First-principles data

We ran DFT-LDA on ordered CdSiP0.5As1.5 (C2) and found that its E_form is -0.12 eV atom⁻¹. We ran PET-OMat-S (machine-learned potential) on full-Heusler MnFe2Si (uniaxial strain ε = +1.5% along [001]) and found that its average volume per atom is 10.9 Å³/atom. When unstrained MnFe2Si (Fm-3m) is measured, the volume is 10.92 Å³/atom (diffraction).